First-principles data

Formula & Space group & System & Method & Remark & Magnetic moment [μ_B/atom] & observed \\
\hline
ZrIrCoAl & F-43m & +2.4% biaxial strain in the (001) plane, other dimensions held & SCAN & - & 0.25 & - \\
FeRhZr$_{2}$ & P4/mmm & - & AM05 & - & 0.18 & - \\
Fe$_{6}$GeZn & P4/mmm & +0.8% equibiaxial strain in (001) & PBEsol & - & 1.72 & - \\
AuGeMn$_{2}$ & P4/mmm & - & PBEsol & - & 1.32 & - \\
Ba$_{2}$LaO$_{6}$Ru & R-3 & +0.75% equibiaxial strain in (0001) & LDA & not the ground state & 0.29 & - \\
CrGe & P2$_{1}$3 & +1% equibiaxial strain in (001) & HISS & - & 1.96 & - \\
PtS$_{2}$Se$_{2}$V & P3m1 & - & r2SCAN-L & - & 0.18 & - \\
α-BiFeO$_{3}$ & - & under uniaxial strain of -0.5% in the [0001] direction & mBJ & - & 0.00 & BiFeO3 (perovskite): saturation moment per atom = 0.01 μB (in a saturating field, 5 K, weak ferromagnetism of canted antiferromagnet, epitaxial film, SQUID magnetometry) \\
S$_{5}$TeV$_{2}$W & Cm & - & HISS & - & 0.22 & - \\
GaO$_{6}$RuSr$_{2}$ & Fm-3m & - & SCAN+rVV10 & not the ground state & 0.30 & - \\
CrCl3 & R-3c & - & mTASK & - & 0.00 & CrCl3 (rhombohedral low-temperature phase, R-3): saturation moment per atom = 0.75 μB (in a saturating field, 2 K, magnetization) \\
stannite CoCu$_{2}$GeSe$_{4}$ & - & lattice fixed to that of Cu$_{2}$CoSnSe$_{4}$ & SCAN+rVV10 & - & 0.00 & - \\